First-principles data

BaMgW2O8 (I-4m2, tetragonal) by LDA -> computed Eg (direct) 3.897 eV
CsScC2S6 (R-3, rhombohedral) by PET-OMat-S (machine-learned potential) (remark: without LO-TO splitting) -> highest-frequency Γ mode without LO–TO splitting 864 1/cm
LuPt3B (P4mm) by HSE06 -> computed electronic band gap 0.00 eV
NaTaF6 (P4_2/mcm, tetragonal) by rSCAN (remark: doubtful: it includes the strain energy of another functional's geometry) -> E_form -3.46 eV per atom
HfIrAu2 (P4/mmm, tetragonal) by PBEsol -> elastic constant C13 183.1 GPa, elastic constant C33 263.3 GPa, elastic constant C44 83.88 GPa, orientationally averaged unscreened plasma frequency 4.015 eV, basal-plane Drude plasma energy ħω_p 4.497 eV, c-axis Drude plasma frequency 2.812 eV
15R-ZnS (R3m), -4.5% uniaxial strain along [1-100], other dimensions held by HSE06 -> computed Eg (direct) 3.457 eV [measured: unstrained ZnS (sphalerite, F-43m): band gap = 3.6 eV]
Cu2InAlTe4 (I-4, tetragonal) by PET-OMat-S+D3(BJ) (machine-learned potential) -> atomic volume 28.3 Å3/atom
NbRh (P2/m), at 3 GPa by HSE06 -> atomic volume 15.3 Å3/atom [measured: NbRh (P4/mmm) at ambient pressure: volume = 15.38 Å³/atom (diffraction)]